Calculated properties

In experiments on IrGa (Pm-3m), the volume is 13.55 Å³/atom (diffraction).
Task: estimate the rSCAN result for CsCl-type IrGa (Pm-3m).
Answer: volume 13.9 Å³/atom

Task: estimate the PBE result for BaGeO$_{2}$S (P4/mmm) (under 10 GPa pressure).
Answer: volume 14.9 Å³/atom